DFT results

Compound & Symmetry & System & Theory & Remark & Result & experiment \\
\hline
In3PS3 & Cm & - & optB86b-vdW & doubtful: it includes the strain energy of another functional's geometry & formation energy -0.49 eV per atom & - \\
10H-ZnS & P63mc & - & PBEsol & - & computed smallest direct gap 2.099 eV & ZnS (zincblende, F-43m): band gap 3.85 eV (19 K, measured value quoted from literature) \\
CoPd2Al3 & P4/mmm & - & r2SCAN & - & density of states within about 0.4 eV of the Fermi level 0.365 states/eV per atom; spin polarisation near the Fermi level -2.74 %; largest spin moment on one atom 0.814 μB & - \\
Zn2SiGeSe6 & R3 & +1.5% uniaxial strain along [0001], other dimensions held & HSE06+D3(BJ) & - & lowest optical phonon at the zone centre (negative if imaginary) 48.53 cm⁻¹ & - \\
TiV2Co6Sn3 & Immm & at 4 GPa & PET-OMat-S (machine-learned potential) & - & volume 13.5 Å³ per atom & - \\
IrCuAl2 & P-6m2 & - & vdW-DF2 & doubtful: it includes the strain energy of another functional's geometry & formation energy -0.33 eV per atom & - \\
Mo2Ni4Al3Ga3 & I4/mmm & - & MACE-MPA-0 (machine-learned potential) & - & volume 13.2 Å³ per atom & - \\
TeSe3O & P1 & -2% biaxial strain in the (010) plane & MACE-MPA-0 (machine-learned potential) & - & lowest optical phonon at the zone centre (negative if imaginary) 27.51 cm⁻¹ & - \\
SrRuGe3 & I4mm & - & PET-OMat-S (machine-learned potential) & - & formation energy -0.40 eV per atom & - \\
ScZnIn2 & P4/mmm & - & PET-OMat-S (machine-learned potential) & - & shear modulus (Hill average) 32.63 GPa; Young's modulus (Hill average) 83.21 GPa; elastic constant C11 104.8 GPa; elastic constant C12 46.33 GPa; elastic constant C13 37.91 GPa; elastic constant C33 101.4 GPa & - \\
Rh2GaB2 & I4/mmm & - & r2SCAN & - & resistivity times mean free path, ρλ (along c) 38.26 10⁻¹⁶ Ω m² & - \\
Lu2TiO5 & C2/c & - & HSE06 & without LO-TO splitting & highest zone-center phonon 729 cm⁻¹ & - \\
beta-SnTe & - & -1.5% [001] uniaxial strain & PBEsol & - & volume 30.6 Å³ per atom & unstrained SnTe (Fm-3m): volume 31.11 Å³/atom (diffraction) \\
V2WMo & Fm-3m & at 1.5 GPa & PET-MAD-S 1.6 (machine-learned potential) & - & volume 14.4 Å³ per atom & - \\
Ge2SiC & P-4m2 & at 12 GPa & r2SCAN & - & volume 15.0 Å³ per atom & - \\
stannite Cu2CdGeSe4 & I-42m & - & PBEsol & - & volume 22.6 Å³ per atom & - \\